DFT results

- Zr<sub>4</sub>RuAlC<sub>2</sub> (space group P-6m2), pressure: 4 GPa: PET-MAD-S 1.6 (machine-learned potential) volume 16.1 Å³ per atom
- ordered In<sub>0.8</sub>Al<sub>0.2</sub>As<sub>0.2</sub>Sb<sub>0.8</sub> (space group R3m): vdW-DF (remark: doubtful: it includes the strain energy of another functional's geometry) formation energy -0.15 eV per atom
- Nb<sub>2</sub>FeZn (space group P4/mmm): MACE-MPA-0 (machine-learned potential) bulk modulus 172 GPa
- NiF<sub>3</sub> (space group R-3): GGA-PBEsol lattice constant a 4.773 Å, lattice constant c 12.89 Å, density 4.530 g/cm³, mean distance to the nearest neighbour 1.842 Å
- HfTiNbPb (space group P4mm): N12 density of states within about 0.2 eV of the Fermi level 0.694 states/eV per atom, mean Fermi velocity 3.700 10⁵ m/s, shear modulus (Hill average) 48.62 GPa, Young's modulus (Hill average) 128.5 GPa, elastic constant C11 176.0 GPa, elastic constant C12 107.1 GPa
- double perovskite Ba2MnWO6 (space group Fm-3m): MACE-MPA-0 (machine-learned potential) (remark: not the ground state) shear modulus (Hill average) 54.43 GPa, Young's modulus (Hill average) 142.9 GPa, elastic constant C11 184.1 GPa, elastic constant C12 98.69 GPa, elastic constant C44 64.00 GPa, Poisson's ratio (Hill average) 0.313
- Co<sub>2</sub>Ge (space group Pnma): GGA-PBEsol lattice constant a 4.952 Å, lattice constant b 3.770 Å, lattice constant c 7.129 Å, density 9.506 g/cm³, mean distance to the nearest neighbour 2.341 Å, shortest distance from Ge to its first shell of neighbours 2.323 Å; vs expt.: a = 5.02, b = 3.82, c = 7.26 Å (orthorhombic Co2Si-type, XRD, on the paper's own axes); Co2Ge (hexagonal, P63/mmc): density = 8.91 g/cm³
- epsilon-W<sub>2</sub>C: TPSS density of states within about 0.2 eV of the Fermi level 0.578 states/eV per atom